First-principles data

According to r2SCAN, MnP-type ZrTe (space group No. 62) has a lattice constant a of 7.437 Å, a lattice constant b of 3.811 Å, a lattice constant c of 6.996 Å, a density of 7.331 g/cm³, a mean distance to the nearest neighbour of 2.885 Å and a shortest distance from Zr to its first shell of neighbours of 2.885 Å. Experiment gives it a = 7.391, b = 3.772, c = 6.943 Å (293 K, diffraction, on the paper's own axes).
At the r2SCAN level, Sc2TiO (space group No. 194) shows a lattice constant a of 3.129 Å, a lattice constant c of 15.13 Å, a density of 3.980 g/cm³, a mean distance to the nearest neighbour of 2.450 Å, a shortest distance from O to its first shell of neighbours of 2.256 Å and a longest distance from O to its first shell of neighbours of 2.256 Å.
At the r2SCAN level, LaPt4CuGa2 (space group No. 12) (ε_biax = +1.5% in the (001) plane) shows a lattice constant a of 7.485 Å, a lattice constant b of 4.318 Å, a lattice constant c of 9.116 Å, a density of 13.15 g/cm³, a mean distance to the nearest neighbour of 2.629 Å and a shortest distance from La to its first shell of neighbours of 3.131 Å.
According to r2SCAN, W2C (space group No. 162) (-0.8% uniaxial deformation along [0001]) has a lattice constant a of 5.251 Å, a lattice constant c of 4.710 Å, a density of 16.82 g/cm³, a mean distance to the nearest neighbour of 2.103 Å, a shortest distance from W to its first shell of neighbours of 2.098 Å and a longest distance from W to its first shell of neighbours of 2.118 Å. When unstrained W2C (P-31m) is measured, a = 5.19, c = 4.724 Å (neutron powder diffraction). When unstrained W2C (hexagonal) is measured, the density is 17.34 g/cm³ (theoretical density).
At the r2SCAN level, Ca2HfBiO6 (space group No. 146) shows a lattice constant a of 5.743 Å, a lattice constant c of 14.69 Å, a density of 6.690 g/cm³, a mean distance to the nearest neighbour of 2.142 Å, a shortest distance from Ca to its first shell of neighbours of 2.319 Å and a longest distance from Ca to its first shell of neighbours of 2.471 Å.
According to PBEsol, PtPd3Ni4 (space group No. 139) (ε_biax = +1.5% in the (001) plane) has a lattice constant a of 3.828 Å, a lattice constant c of 13.94 Å, a density of 12.18 g/cm³, a mean distance to the nearest neighbour of 2.587 Å, a shortest distance from Pd to its first shell of neighbours of 2.586 Å and a longest distance from Pd to its first shell of neighbours of 2.706 Å.
At the r2SCAN level, Sc3YN2 (space group P63/mmc) shows a lattice constant a of 3.245 Å, a lattice constant c of 22.26 Å, a density of 4.120 g/cm³, a mean distance to the nearest neighbour of 2.396 Å, a shortest distance from N to its first shell of neighbours of 2.207 Å and a longest distance from N to its first shell of neighbours of 2.300 Å.
At the r2SCAN level, RaAgSF (space group P4/nmm) shows a lattice constant a of 4.336 Å, a lattice constant c of 9.523 Å, a density of 7.141 g/cm³ and a mean distance to the nearest neighbour of 2.701 Å.
At the r2SCAN level, BaSr3Cd4Bi4S2 (space group No. 38) (at 1.5 gigapascals) shows a lattice constant a of 7.136 Å, a lattice constant b of 7.139 Å, a lattice constant c of 17.09 Å, a density of 6.674 g/cm³, a mean distance to the nearest neighbour of 2.859 Å and a shortest distance from Sr to its first shell of neighbours of 2.823 Å.
According to rev-vdW-DF2, trigonal FeGa2S4 (spin-unpolarized) has a lattice constant a of 3.574 Å, a lattice constant c of 11.84 Å, a density of 4.102 g/cm³ and a mean distance to the nearest neighbour of 2.280 Å. In experiments on FeGa2S4 (P-3m1), a = 3.654, c = 12.056 Å (diffraction).
According to r2SCAN, In3BP4 (space group No. 44) has a lattice constant a of 3.825 Å, a lattice constant b of 11.95 Å, a lattice constant c of 8.021 Å, a density of 4.340 g/cm³, a mean distance to the nearest neighbour of 2.297 Å and a shortest distance from P to its first shell of neighbours of 1.787 Å.
At the HSE06 level, Ca3SiO (space group Imma) (+0.5% uniaxial strain along [010]) shows a lattice constant a of 6.649 Å, a lattice constant b of 9.460 Å, a lattice constant c of 6.671 Å, a density of 2.601 g/cm³, a mean distance to the nearest neighbour of 2.512 Å and a shortest distance from Si to its first shell of neighbours of 3.098 Å. When Ca3SiO (Imma) is measured, a = 6.668, b = 9.43, c = 6.668 Å (single crystal, 295 K, single-crystal XRD, on the paper's own axes).
At the HSE06 level, SrHfO3 (space group No. 63) (-2% uniaxial deformation along [100]) shows a lattice constant a of 5.804 Å, a lattice constant b of 12.45 Å, a lattice constant c of 5.716 Å, a density of 5.051 g/cm³, a mean distance to the nearest neighbour of 2.036 Å and a shortest distance from O to its first shell of neighbours of 1.859 Å. In the lab, unstrained SrHfO3 (orthorhombic perovskite, Pnma) shows a density of 7.6 g/cm³.
At the r2SCAN level, Bi2GeTe4 (space group No. 119) shows a lattice constant a of 6.203 Å, a lattice constant c of 12.22 Å, a density of 7.069 g/cm³ and a mean distance to the nearest neighbour of 3.044 Å. As measured, Bi2GeTe4 (hexagonal, R-3m) has a density of 7.54 g/cm³ (experimental density).
According to r2SCAN, Ti3Ir2PdGaAl2 (space group No. 38) has a lattice constant a of 3.028 Å, a lattice constant b of 12.47 Å, a lattice constant c of 7.259 Å, a density of 9.185 g/cm³ and a mean distance to the nearest neighbour of 2.597 Å.
According to r2SCAN, Ca5Cd4Sn (space group No. 123) (remark: doubtful: the k-mesh, or the interpolation on it, may be too coarse) has a lattice constant a of 3.798 Å and a lattice constant c of 19.26 Å.
At the r2SCAN level, NbNi3 (space group Pmmn) (-1% uniaxial strain along [100]) shows a lattice constant a of 4.173 Å, a lattice constant b of 5.075 Å, a lattice constant c of 4.528 Å, a density of 9.316 g/cm³, a mean distance to the nearest neighbour of 2.508 Å and a shortest distance from Ni to its first shell of neighbours of 2.497 Å. Measurements on NbNi3 (Pmmn) find a = 4.26, b = 5.116, c = 4.565 Å (diffraction, on the paper's own axes).
At the r2SCAN level, In5AlN4P2 (space group No. 156) (+1% uniaxial deformation along [11-20]) shows a lattice constant a of 3.656 Å, a lattice constant c of 18.25 Å, a density of 5.611 g/cm³, a mean distance to the nearest neighbour of 2.166 Å, a shortest distance from N to its first shell of neighbours of 1.853 Å and a longest distance from N to its first shell of neighbours of 2.221 Å.
According to PBEsol, Fe8Si (space group No. 139) (FM spin arrangement) has a lattice constant a of 7.277 Å, a lattice constant c of 3.447 Å, a density of 8.637 g/cm³ and a mean distance to the nearest neighbour of 2.343 Å.
At the r2SCAN level, ordered Ta0.5Nb0.5Pd3 (space group No. 187) shows a lattice constant a of 5.507 Å, a lattice constant c of 4.648 Å, a density of 12.41 g/cm³ and a mean distance to the nearest neighbour of 2.736 Å.
At the PBEsol level, Mn2CrGeS6 (space group R3) (+3% uniaxial strain along [0001]) shows a lattice constant a of 5.825 Å, a lattice constant c of 16.15 Å, a density of 4.482 g/cm³, a mean distance to the nearest neighbour of 2.280 Å, a shortest distance from Ge to its first shell of neighbours of 2.397 Å and a longest distance from Ge to its first shell of neighbours of 2.476 Å.
According to r2SCAN, Pt3Ni3Ge4 (space group Cm) (at 5 GPa) has a lattice constant a of 11.75 Å, a lattice constant b of 3.318 Å, a lattice constant c of 7.266 Å, a density of 12.33 g/cm³, a mean distance to the nearest neighbour of 2.419 Å and a shortest distance from Pt to its first shell of neighbours of 2.425 Å.
At the r2SCAN level, Ag2Sb2SeS5 (space group Cm) (at 3 GPa) shows a lattice constant a of 13.98 Å, a lattice constant b of 3.768 Å, a lattice constant c of 9.410 Å, a density of 5.007 g/cm³, a mean distance to the nearest neighbour of 2.478 Å and a shortest distance from Ag to its first shell of neighbours of 2.520 Å.
According to r2SCAN, Ti2Nb4Mo8AlAg (space group No. 12) (-0.8% uniaxial deformation along [100]) has a lattice constant a of 14.82 Å, a lattice constant b of 4.517 Å, a lattice constant c of 7.835 Å, a density of 8.797 g/cm³, a mean distance to the nearest neighbour of 2.705 Å and a shortest distance from Al to its first shell of neighbours of 2.728 Å.